With r2SCAN, we obtain for FeSbSe (P2_1/c) a computed VBM–CBM gap of 0.71 eV. With r2SCAN, we obtain for La4SiO8 (Pnma) a computed VBM–CBM gap of 4.54 eV. With r2SCAN, we obtain for Tl2Pt2O7 (Fd-3m) a computed VBM–CBM gap of 1.06 eV. With r2SCAN, we obtain for Cu2GeO3 (Cc) a computed VBM–CBM gap of 0.34 eV. With r2SCAN, we obtain for BaMnPF (P4/nmm) a computed VBM–CBM gap of 1.23 eV. With r2SCAN, we obtain for CuHfF6 (C2/m) a computed VBM–CBM gap of 1.21 eV. Calculations on La2NiAlO6 (C2/m) with r2SCAN+U yield a computed VBM–CBM gap of 0.59 eV. Calculations on ZrRuTe (F-43m) with r2SCAN yield a computed VBM–CBM gap of 1.39 eV. Calculations on BaRu3O12 (R3c) with r2SCAN yield a computed VBM–CBM gap of 0.00 eV. With r2SCAN+rVV10, we obtain for Sr5TeSe4 (I4/m) a computed VBM–CBM gap of 2.45 eV. With r2SCAN, we obtain for BaPbSi2O6 (Cmcm) a computed VBM–CBM gap of 4.41 eV. With r2SCAN, we obtain for CaBiO3 (R3) a computed VBM–CBM gap of 1.18 eV. With r2SCAN, we obtain for Ca2Ir3O8 (R-3m) a computed VBM–CBM gap of 0.00 eV. Calculations on Ba2Ca2Cu3HgO8 (Hg-1223) (P4/mmm) with r2SCAN yield a computed VBM–CBM gap of 0.15 eV. With r2SCAN, we obtain for AuIr5S8 (F-43m) a computed VBM–CBM gap of 0.00 eV. Calculations on LaCuSe2 (P2_1/c) with r2SCAN yield a computed VBM–CBM gap of 1.20 eV. With r2SCAN+rVV10, we obtain for GeSb4Se7 (P-3m1) a computed VBM–CBM gap of 0.23 eV. Calculations on CaMg5S6 (C2/m) with r2SCAN yield a computed VBM–CBM gap of 3.78 eV. With r2SCAN, we obtain for Tl2SnO3 (Pnma) a computed VBM–CBM gap of 1.47 eV. With r2SCAN, we obtain for NaO3 (sodium ozonide) (Imm2) a computed VBM–CBM gap of 1.66 eV. With r2SCAN, we obtain for BaAgF4 (I4/mcm) a computed VBM–CBM gap of 1.33 eV. Measurements on CuSiO3 (R-3) find a band gap of 3.52 eV (dehydrated dioptase, powder, 300 K, UV-VIS reflectance). Calculations on black dioptase (copper metasilicate) (R-3) with r2SCAN yield a computed VBM–CBM gap of 1.84 eV. With r2SCAN+U, we obtain for Zn2VO4 (P4_122) a computed VBM–CBM gap of 1.19 eV. Calculations on cubic spinel zinc indate with r2SCAN yield a computed VBM–CBM gap of 1.92 eV. With r2SCAN+rVV10, we obtain for Ag2HgSiSe3S (Cm) a computed VBM–CBM gap of 0.63 eV. With r2SCAN, we obtain for Ge3(PO4)F3 (P1) a computed VBM–CBM gap of 4.58 eV. Experiment gives Sr2Fe2O5 (Ima2) a band gap of 2.0 eV (film, optical transmission edge). Calculations on Sr2Fe2O5 (Ima2) with r2SCAN+U yield a computed VBM–CBM gap of 2.28 eV. With r2SCAN+rVV10, we obtain for TlCdCl3 (thallium cadmium chloride) (Pnma) a computed VBM–CBM gap of 3.49 eV. With r2SCAN, we obtain for Mg2Nb2O7 (P-1) a computed VBM–CBM gap of 3.92 eV. Calculations on Co3Cr4(PO4)6 (P-1) with r2SCAN+U yield a computed VBM–CBM gap of 2.77 eV. With r2SCAN+U, we obtain for Ba2Fe2Ti4O13 (C2/m) a computed VBM–CBM gap of 2.84 eV. In the lab, Pr (P63/mmc) shows a band gap of 0 eV (a metal, no gap). With r2SCAN, we obtain for dhcp praseodymium (remark: 4f levels left out) a computed VBM–CBM gap of 0.00 eV.